DFT results

Calculations on Zr₂N [P4₂/mnm] with r²SCAN yield a volume of 16.1 Å³/atom. Calculations on NaLiSe2 [P-6m2] with SevenNet-l3i5 (machine-learned potential) (remark: without LO-TO splitting) yield a highest zone-center phonon of 256 cm-1. With HSE06, we obtain for TaV₂Ge₆ [C222] (at the lattice parameters of TaNb₂Ge₆) a calculated band gap of 0.00 eV. With MACE-MPA-0 (machine-learned potential), we obtain for Ga₄In₂PSb₅ [P3m1] ((112̄0) in-plane biaxial strain of +2.4%) a lowest optical phonon at the zone centre (negative if imaginary) of 24.89 cm⁻¹. Calculations on Pb3In2O5Se [P4/mmm] with HSE06 yield a calculated smallest direct gap of 1.382 eV. Calculations on delafossite ScCuO₂ [R3̄m] (uniaxial ε_[11̄00] = -2.4%, ε⊥ = 0) with PBEsol yield a calculated band gap of 2.09 eV. In the lab, unstrained ScCuO2 (3-layer polytype, R-3m) shows an optical gap of 3.88 eV (powder, UV-vis absorption spectra). With PBEsol, we obtain for Zn₃Hg₃Se₂S₄ [Cm] a hole mass (harmonic mean over directions) of 0.124 m_e, a shear modulus (Hill average) of 21.95 GPa, a Young's modulus (Hill average) of 59.06 GPa, a Poisson's ratio (Hill average) of 0.346 and a longitudinal speed of sound in a polycrystal of 3.791 km/s. Calculations on CuC₄N₂H₄Cl₂ [C2/m] with vdW-DF2 yield a largest spin moment on one atom of 0.514 μB. Calculations on Mg₅TiSn₂ [C222] with SOGGA yield a density of states within about 0.2 eV of the Fermi level of 0.613 states/eV per atom, a spin polarisation near the Fermi level of -3.63 % and a largest spin moment on one atom of 0.593 μB. Calculations on Hg₃NCl₃ [Pm] with HSE06 yield a volume of 25.6 Å³/atom. With LDA, we obtain for RhIn₂ [Fm3̄m] a formation energy of -0.33 eV/atom. Calculations on Sr₂Au [Cmce] (at the lattice parameters of Ba₂Au) with HSE06 (remark: without LO-TO splitting) yield a highest zone-center phonon of 91 cm-1. With HSE06, we obtain for calcium ferrate(IV) [Pm3̄m] (at the lattice parameters of BaFeO₃) a lowest optical phonon at the zone centre (negative if imaginary) of -103.9 cm⁻¹. Calculations on scandium monotelluride [P4/nmm] with HSE06 yield a calculated band gap of 0.00 eV. With LDA, we obtain for Ga₅AlN₄Sb₂ [P3m1] (remark: doubtful) a density of states within about 0.4 eV of the Fermi level of 0.226 states/eV per atom. With LDA, we obtain for Ga₂Al₂As₃Bi [Cmm2] (remark: doubtful: the gap is so narrow that the bands may be crossed or inverted) a calculated band gap of 0.08 eV. Calculations on GeSiCSn [R3m] with TM yield a density of states within about 0.2 eV of the Fermi level of 0.048 states/eV per atom. Calculations on NaInSnF₆ [P312] (+1% (0001) biaxial strain, out-of-plane dimension fixed) with r²SCAN yield a lowest optical phonon at the zone centre (negative if imaginary) of 49.66 cm⁻¹. Calculations on KNa₂P [Fm3̄m] with PBEsol (remark: doubtful) yield a static dielectric constant of 17.9. Calculations on Sn3PbS3Se [Pmmm] with r²SCAN yield a formation energy of -0.47 eV/atom. Calculations on MoPt2Se4Te2 [C2/m] with r²SCAN+rVV10 yield a formation energy of -0.32 eV/atom. Calculations on MgZnO2 [I-42d] with HSE06 yield a formation energy of -2.11 eV/atom. With HSE06, we obtain for zinc-blende AlP [F-43m] (+2% uniaxial strain along [110]) a calculated band gap of 2.20 eV. Experiment gives unstrained AlP (F-43m) a band gap of 2.52 eV (0 K, indirect). Calculations on BaSrInAsO₆ [F4̄3m] with r²SCAN (remark: doubtful) yield a static dielectric constant of 20.3. With optB88-vdW, we obtain for trimolybdenum phosphide [Pm3̄n] (at the lattice parameters of V₃P) a density of states within about 0.2 eV of the Fermi level of 0.486 states/eV per atom. With PBEsol, we obtain for SnGe₂STe₂ [Cm] a lattice constant a of 7.157 Å, a lattice constant b of 4.131 Å, a lattice constant c of 10.33 Å, a density of 5.995 g/cm³, a mean distance to the nearest neighbour of 2.794 Å and a mean distance from Sn to its 3 nearest neighbours of 2.739 Å. Calculations on Rb₂InScS₄ [P2/m] with r²SCAN+D3(BJ)-ATM yield a calculated band gap of 1.85 eV. Calculations on aluminum nitride [Fm3̄m] ((001) in-plane biaxial strain of -2.4%) with MEAM (force field) yield a volume of 8.3 Å³/atom. In the lab, unstrained AlN (P63mc) shows a volume of 10.43 Å³/atom (diffraction). With AM05, we obtain for LaCu₂Ga₃ [P6/mmm] ((101̄0) in-plane biaxial strain of +0.8%) a volume of 17.0 Å³/atom. With r²SCAN, we obtain for Nb₂CrMn [Fm3̄m] (remark: without LO-TO splitting) a highest zone-center phonon of 269 cm-1. Calculations on NbIrCo [P6₃/mmc] (uniaxial ε_[112̄0] = +3.6%, ε⊥ = 0) with r²SCAN (remark: without LO-TO splitting) yield a highest zone-center phonon of 231 cm-1. With PBEsol, we obtain for VWGe₄ [C2/m] a density of states within about 0.4 eV of the Fermi level of 0.363 states/eV per atom and a highest zone-centre vibration of the computed cell of 279.9 cm⁻¹.